DFT-PBE predicts that a two-dimensional structure of MoSTe (+2% uniaxial strain along a shortest lattice vector) (remark: doubtful) has an ionization potential of 5.8 eV.
PET-OMAD-S+D3(BJ) (machine-learned potential) predicts that Sb4Al2P3As3 in P3m1 (at 2 GPa) has a volume of 25 A^3/atom.
PBE0 predicts that 2H-AlCuO₂ in P6₃/mmc has a theoretical Eg^dir of 4.782 eV.
PET-MAD-S 1.6 (machine-learned potential) gives Ga₃Cd₅ in Pmmm a volume of 20 A^3/atom.
DFT-PBEsol predicts that GdCuSn in P63mc (-1% uniaxial strain along [1-100]) has a largest local spin magnetic moment μ_spin of 7.165 μ_B. In experiments on unstrained GdCuSn (P63mc), the ordered moment is 6 μB (polycrystal, for Gd, 4 K, neutron powder diffraction).
PET-OMat-S (machine-learned potential) gives SnSiC2 in P3m1 a lowest zone-center optical phonon frequency (negative if imaginary) of 69.62 1/cm.
r²SCAN+rVV10 predicts that NaBiTi2O6 in R3 has a me* of 1.51 m_e.
DFT-PBEsol gives K2PtCl6-type MoRb₂Cl₆ a near-Fermi-level density of states (DOS, window half-width ≈ 0.2 eV) of 0.607 states/eV per atom, a near-EF spin polarization of 100 % and a largest local spin magnetic moment μ_spin of 1.608 μ_B.
PET-OMat-S (machine-learned potential) predicts that MoSeO₄ in Cmmm (remark: not the ground state) has a Voigt–Reuss–Hill shear modulus of 62.88 GPa, a VRH-averaged elastic modulus E of 168.6 GPa, a Hill-averaged Poisson ratio of 0.340, a speed of sound (longitudinal, polycrystalline) of 6.862 km/s, a transverse wave speed cT in a polycrystalline solid of 3.376 km/s and a Debye temperature from elastic constants of 493.1 K.
DFT-PBE predicts that Ni2SiO4 in Fd-3m (spins ferromagnetic) has a largest local spin magnetic moment μ_spin of 1.576 μ_B. When Ni2SiO4 (Pnma) is measured, the ordered moment is 2.08 μB (for Ni, the larger of two sites' moments, at 2 K, by neutron diffraction, on a powder).
DFT-r2SCAN predicts that Nb₄C₃N in Pmm2 has a volume of 11 A^3/atom.
SevenNet-0 (machine-learned potential) gives Zr₂CaPbO₆ in R3m a volume of 15 A^3/atom.